Simulation summary

Within GGA-PBEsol, Ru6PtNi2 [P-3m1] (under 3 GPa pressure) is found to have a volume per atom of 12.9 A^3/atom.
Within PET-OMAD-S+D3(BJ) (machine-learned potential), C15H10O2 [P-1] (at 4.5 GPa) is found to have a volume per atom of 7.4 A^3/atom. In experiments on C15H10O2 (P-1) at ambient pressure, the volume is 9.78 Å³/atom (296 K, diffraction).
NiNa2Mn2O6 [R3] was studied in GGA-PBEsol, where its volume per atom equals 10.7 A^3/atom.
ZrV2O6 [Cm] (↑↑ spin arrangement) was studied in GGA-PBEsol, where its volume per atom equals 11.1 A^3/atom.
Within HSEsol, V3WC4 [P4/mmm] is found to have a volume per atom of 9.0 A^3/atom.
SrRuFeO6 [P-31c] (-3% biaxial strain in the (0001) plane) was studied in GGA-PBEsol (remark: doubtful), where its volume per atom equals 12.5 A^3/atom.
Within GGA-PBEsol, LiMnAs [P4/nmm] (+0.5% biaxial strain in the (100) plane) is found to have a volume per atom of 16.8 A^3/atom. Experiment gives unstrained LiMnAs (P4/nmm) a volume of 18.72 Å³/atom (diffraction).
stannite Cu2HgSiTe4 (+1% strain applied along the [100] axis) was studied in GGA-PBEsol, where its volume per atom equals 27.4 A^3/atom.
ordered ZrPtSe2.5Te1.5 [P3m1] ((0001) in-plane biaxial strain of -2.4%) was studied in rev-vdW-DF2, where its volume per atom equals 24.2 A^3/atom.
MnS2 [Fd-3m] was studied in MS-PBEl, where its volume per atom equals 18.7 A^3/atom. When MnS2 (Pa-3) is measured, the volume is 18.76 Å³/atom (diffraction).
ScNbMnFe [P42/mmc] was studied in PET-OMat-S (machine-learned potential), where its volume per atom equals 14.7 A^3/atom.
Within MS0, Li2RaTiSe4 [I-42m] is found to have a volume per atom of 27.2 A^3/atom.
BeMnS2 [I-42d] was studied in DFT-LDA, where its volume per atom equals 15.9 A^3/atom.
Within r²SCAN, TaTiPtAl3 [P-3m1] (P-3m1 chemical order, 62% hetero-pairs) is found to have a volume per atom of 15.4 A^3/atom.
Within r²SCAN, In4N3P [Cm] ((001) in-plane biaxial strain of +2.4%) is found to have a volume per atom of 18.3 A^3/atom.
Within GGA-PBEsol, La3Au2 [I4/mmm] is found to have a volume per atom of 27.0 A^3/atom.
Within MACE-MPA-0 (machine-learned potential), Cs2RbAsF6 [Fm-3m] ((110) in-plane biaxial strain of +2.4%) is found to have a volume per atom of 22.6 A^3/atom.
Within GGA-PBEsol, V4Fe5Ge [P4/mmm] is found to have a volume per atom of 11.4 A^3/atom.
Within rVV10, Ta4MoS10 [R3m] is found to have a volume per atom of 19.7 A^3/atom.
MgAg2TeSe4 [Imma] (-0.5% biaxial strain in the (010) plane) was studied in SevenNet-0 (machine-learned potential), where its volume per atom equals 23.0 A^3/atom.
Within PBE0-1/3, IrSbTe [Pmn21] is found to have a volume per atom of 22.5 A^3/atom.
Ta3Si [I-4] was studied in GGA-PBEsol, where its volume per atom equals 16.6 A^3/atom.
BaAg2SnSi [I4mm] was studied in r²SCAN, where its volume per atom equals 24.2 A^3/atom.
Ga6PAs5 [Cm] ((010) in-plane biaxial strain of -1%) was studied in r²SCAN, where its volume per atom equals 22.0 A^3/atom.